Computed values

Experimentally, InNbO4 (P2/c) has a highest zone-centre phonon of 817 cm⁻¹ (powder, Raman spectroscopy). DFT (PBEsol) predicts that indium niobate (space group I4_1md) (remark: without LO-TO splitting) has a maximum zone-center phonon frequency (no LO-TO splitting) of 794 cm^-1.